K2ThC6Sb2 [P-3m1] by r²SCAN → atomic volume 20.8 Å^3/atom
BeB2O4 [R-3] by r²SCAN → atomic volume 7.1 Å^3/atom
Pb2YPdO6 [Cmmm] by r²SCAN → atomic volume 14.4 Å^3/atom
Ba2PdBiS [P63/mmc] by r²SCAN → atomic volume 32.6 Å^3/atom
MgPtBi [F-43m] by r²SCAN+rVV10 → atomic volume 22.2 Å^3/atom
Sr2PbO3 [Imm2] by r²SCAN+rVV10 → atomic volume 17.2 Å^3/atom
CdReCO6 [P-1] by r²SCAN → atomic volume 15.1 Å^3/atom
HgCrO4 [Pmn21] by r²SCAN+rVV10 → atomic volume 14.0 Å^3/atom
Li4MgP2 [R-3m] by HSE → atomic volume 14.8 Å^3/atom
LiInSb [F-43m] by r²SCAN → atomic volume 23.3 Å^3/atom
CuScTe2 [C2/m] by HSE06+D3 → atomic volume 23.7 Å^3/atom
HgBrF [P-3m1] by r²SCAN+D4 → atomic volume 27.9 Å^3/atom
GaVO4 [Cmcm] by r²SCAN → atomic volume 11.4 Å^3/atom
CaBeSiO4 [Cc] by r²SCAN → atomic volume 11.0 Å^3/atom
Na5SbS4I2 [Amm2] by r²SCAN+rVV10 → atomic volume 28.7 Å^3/atom
Ca2Al3Si [R-3m] by GGA-PBEsol → atomic volume 19.8 Å^3/atom
LiSrPd [P-6m2] by r²SCAN → atomic volume 24.3 Å^3/atom
K2Au2SnS4 [P-1] by r²SCAN+rVV10 → atomic volume 26.4 Å^3/atom [observed: volume 26.85 Å³/atom (diffraction)]
GaAl2BC3 [P63cm] by r²SCAN → atomic volume 11.6 Å^3/atom
fergusonite LuNbO4 [C2/c] by r²SCAN+rVV10 → atomic volume 11.7 Å^3/atom
GaOI [Pca21] by vdW-DF3-opt2 → atomic volume 24.0 Å^3/atom
Na2AgBi [P63/mmc] by r²SCAN+rVV10 → atomic volume 26.5 Å^3/atom
K3PtH6 [Fm-3m] by r²SCAN → atomic volume 15.7 Å^3/atom
LaTiTaO6 [Cm] by r²SCAN+rVV10 → atomic volume 13.8 Å^3/atom
NaCdSb [Pnma] by r²SCAN+rVV10 → atomic volume 26.4 Å^3/atom
ordered Na0.5Li0.5Pd [P-6m2] by r²SCAN → atomic volume 15.3 Å^3/atom
KSnAs3O6 [R3] by r²SCAN → atomic volume 23.7 Å^3/atom
Y2SiO4(CO3) [P-1] by r²SCAN → atomic volume 11.4 Å^3/atom [observed: volume 11.28 Å³/atom (diffraction)]
Cs4BaSb2 [R3m] by r²SCAN → atomic volume 51.0 Å^3/atom
RaAuO2 [P4/mmm] by r²SCAN+rVV10 → atomic volume 17.7 Å^3/atom
KAsSe2 [C2/c] by r²SCAN+rVV10 → atomic volume 30.9 Å^3/atom [observed: KAsSe2 (P1): volume 30.79 Å³/atom (diffraction)]
SrBi [P63/mmc] by GGA-PBE → atomic volume 40.4 Å^3/atom